First-principles data

1T-platinum(IV) selenide (No. 164) by LDA => average volume per atom 19 Å³/atom; vs lab value: volume 20.18 Å³/atom (diffraction)
CsLaBi2O7 (No. 123), fixed CsLaNb2O7 cell by r2SCAN => nearest-neighbor distance averaged over all atoms 2.192 angstrom, ⟨dNN⟩ (Bi site, 5-fold coordination) 2.042 angstrom
Heusler AuAgZn2 by revPBE => average volume per atom 16 Å³/atom; vs lab value: volume 15.60 Å³/atom (diffraction)
Si3CO8 (No. 5), +1.5% biaxial strain in (001), no Poisson relaxation by PBEsol => nearest-neighbor distance averaged over all atoms 1.522 angstrom, shortest bond length from O to its first coordination sphere 1.385 angstrom, d_max from O to its first coordination shell 1.621 angstrom
Cr6GaAl (Pm-3), on the lattice of Mo6GaAl by PBEsol (remark: doubtful) => nearest-neighbor distance averaged over all atoms 2.276 angstrom, ⟨dNN⟩ (Cr site, 14-fold coordination) 2.864 angstrom
Ba3VO5 (No. 140) by vdW-DF-cx => maximum site-projected spin moment 0.766 μB
CdZn3Se3Te (No. 25) by PET-OMAD-S+D3(BJ) (machine-learned potential) (remark: without LO-TO splitting) => highest Γ-point phonon frequency 227 cm^-1
WNbS2Se2 (No. 156) by GFN1-xTB (tight binding) => average volume per atom 18 Å³/atom